According to DFT (r2SCAN), tetragonal hafnium silicon telluride (HfSiTe) (P4/nmm, #129) has a bulk elastic modulus of 42 GPa.
According to DFT (r2SCAN), Ti8C2N (C2/m) has a net magnetization of 0.00 μB per atom.
At the DFT (r2SCAN) level, SrNdGaO4 (Cmcm) (remark: 4f moments left out) shows a net magnetization of 0.00 μB per atom.
According to hybrid DFT (HSE06), Bi4WMoO12 (P21) has a calculated band gap of 3.23 eV. Experiment gives Bi4WMoO12 (alloy, Pca21) a band gap of 2.59 eV (diffuse reflectance).
According to derived from HSE06, and from the Bethe-Salpeter equation (on r2SCAN's bands, from G0W0's gap), with any spin-orbit correction, monoclinic BiLiO₂ (P2₁/c, #14) (gap: G0W0) has an E_opt (lowest bright exciton, with any SOC correction) of 3.43 eV.
According to r2SCAN+D4, tetragonal thulium oxide iodide (TmOI) (P4/nmm, #129) has a volume of 23.0 Å^3/atom. In the lab, TmOI (P4/nmm) shows a volume of 23.22 Å³/atom (diffraction).
According to Boltzmann equation in PET-MAD, on a structure that the potential relaxed and DFT didn't, orthorhombic O₂PbZn (Pbca, #61) (temperature: 300) has an average lattice thermal conductivity at room temperature from the Boltzmann transport equation with a machine-learned potential of 0.91 W/(m·K), an average isotopically pure lattice thermal conductivity at room temperature (BTE, machine-learning potential) of 0.92 W/(m·K), an average phonon linewidth-to-frequency ratio at room temperature from the Boltzmann transport equation with a machine-learned interatomic potential of 5.30 %, a four-phonon scattering fraction for heat-carrying phonons at room temperature (BTE, MLIP) of 14.5 % and a MLIP-BTE mean free path Λ_50 at 50% thermal conductivity accumulation at room temperature of 12.9 nm.
According to r2SCAN+rVV10, cubic Bi₂₈Rb₄Sn₁₁Sr₂₈ (P23, #195) has a net magnetization of 0.00 μB per atom.
At the DFT (r2SCAN) level, monoclinic O₁₂Ru₂Y₅ (C2/m, #12) shows a net magnetization of 0.00 μB per atom.
According to DFT (r2SCAN), tetragonal InMn (P4/mmm, #123) has a modulus of elasticity in shear of 41 GPa and a modulus of elasticity of 105 GPa.
At the DFT (r2SCAN) level, tetragonal Co₃Fe₈Ni (P4/mmm, #123) shows a D_calc of 8.22 g/cm^3, an energy above the convex hull of competing phases of 11 meV/atom, an atomization energy per atom of 4.81 eV atom⁻¹ and a total density of states (TDOS) at E_F of 0.29 per eV per atom.
According to DFT (PBEsol), tetragonal CdIn (I4₁md, #109) has a volume of 23.9 Å^3/atom.
At the DFT (r2SCAN) level, a (010) slab of monoclinic yttrium tungstate (Y₂W₃O₁₂) (C2/c, #15) shows a surface energy per unit area of 0.51 J/m².
According to an independent-particle absorption spectrum (r2SCAN, shifted to HSE06's gap), orthorhombic AgS₃U (Pnma, #62) has a calculated energy of the absorption threshold above the fundamental gap of 0.13 eV, a birefringence (λ = 589 nm) of 0.371 and a refractive index at 589 nm of 3.57.
At the DFT (r2SCAN) level, rhombohedral Li₂MgN₇Y₂Zr₃ (R3m, #160) shows a formation energy per atom of -1.63 eV atom⁻¹.
At the r2SCAN+rVV10 level, monoclinic Be₅STe₄ (C2, #5) shows a D_calc of 4.74 g/cm^3, an energy above the convex hull of competing phases of 43 meV/atom and an atomization energy per atom of 3.83 eV atom⁻¹.
According to DFT (r2SCAN), hexagonal Ca₄CdSi₇ (P6̄m2, #187) has a modulus of elasticity in shear of 28 GPa and a modulus of elasticity of 74 GPa.
According to DFT (r2SCAN), cubic O₃Pb₂Tl₂ (I2₁3, #199) has a modulus of elasticity in shear of 3 GPa and a modulus of elasticity of 7 GPa.
At the HSE06, with r2SCAN's spin-orbit correction level, trigonal Ge₃₁Si (P3m1, #156) (wavelength: 940, thickness: 600, diameter: 5, bias: 1.2, gap: HSE06, bands: hse06) shows a calculated photodiode band gap of 0.62 eV.
At the hybrid DFT (HSE06) level, Pt2HfO6 (Pnnm) shows a calculated band gap of 2.27 eV.
According to r2SCAN+rVV10, a (0001) slab of hexagonal AcKS₂ (P6₃/mmc, #194) has a surface energy per unit area of 0.53 J/m².
At the DFT (r2SCAN) level, tetragonal As₄Mg (P4₁2₁2, #92) shows a volume of 23.5 Å^3/atom. Measurements on it find a volume of 22.91 Å³/atom (diffraction).
At the DFT (r2SCAN) level, hexagonal BaCdOS (P6₃mc, #186) shows a D_calc of 5.17 g/cm^3, an energy above the convex hull of competing phases of -45 meV/atom and an atomization energy per atom of 4.12 eV atom⁻¹.
According to DFT (r2SCAN), Y5Th3B20 (P1) has a volume of 12.8 Å^3/atom.